DFT results

1. tetragonal K₂VNbO₆ in P4/mmm: PET-OMat-S (machine-learned potential) C44 98.65 GPa, Poisson's ratio (Voigt–Reuss–Hill average) 0.222, polycrystalline P-wave velocity 8.645 km s⁻¹, isotropic aggregate VS 5.171 km s⁻¹, Debye temperature ΘD from the average sound velocity 734.8 K
2. hexagonal NiIn₂TiO₆ in P6̄m2: PET-OMat-S (machine-learned potential) C44 62.56 GPa
3. cubic Ti₃Hg in Pm3̄m: PBE C44 60.41 GPa, Poisson's ratio (Voigt–Reuss–Hill average) 0.316, polycrystalline P-wave velocity 4.736 km s⁻¹, isotropic aggregate VS 2.459 km s⁻¹, Debye temperature ΘD from the average sound velocity 314.0 K
4. hexagonal indium antimonide in P6₃mc, on the lattice of GaSb: BLYP C44 13.06 GPa, Poisson's ratio (Voigt–Reuss–Hill average) 0.393, polycrystalline P-wave velocity 3.826 km s⁻¹, isotropic aggregate VS 1.609 km s⁻¹, Debye temperature ΘD from the average sound velocity 170.3 K [experiment: unstrained InSb (F-43m): Poisson's ratio = 0.298 (isotropic average of measured elastic constants), longitudinal speed of sound = 3.8 km/s, transverse speed of sound = 1.91 km/s (293 K); unstrained InSb (zincblende, F-43m): Debye temperature = 200 K (from elastic constants)]
5. tetragonal LaNiAl₃ in I4mm: PET-OMat-S (machine-learned potential) C44 50.97 GPa, Poisson's ratio (Voigt–Reuss–Hill average) 0.273, polycrystalline P-wave velocity 5.418 km s⁻¹, isotropic aggregate VS 3.028 km s⁻¹, Debye temperature ΘD from the average sound velocity 374.0 K
6. cubic Pb₂AlTaO₆ in Fm3̄m: PBEsol C44 110.3 GPa, Poisson's ratio (Voigt–Reuss–Hill average) 0.279, polycrystalline P-wave velocity 5.667 km s⁻¹, isotropic aggregate VS 3.140 km s⁻¹, Debye temperature ΘD from the average sound velocity 454.8 K
7. rhombohedral ScGaO₃ in R32: MACE-MPA-0 (machine-learned potential) C44 68.33 GPa, Poisson's ratio (Voigt–Reuss–Hill average) 0.311, polycrystalline P-wave velocity 7.535 km s⁻¹, isotropic aggregate VS 3.942 km s⁻¹, Debye temperature ΘD from the average sound velocity 590.5 K
8. hexagonal TaNbP₂ in P6̄m2: PET-OMat-S (machine-learned potential) C44 183.6 GPa, Poisson's ratio (Voigt–Reuss–Hill average) 0.239, polycrystalline P-wave velocity 6.357 km s⁻¹, isotropic aggregate VS 3.721 km s⁻¹, Debye temperature ΘD from the average sound velocity 486.8 K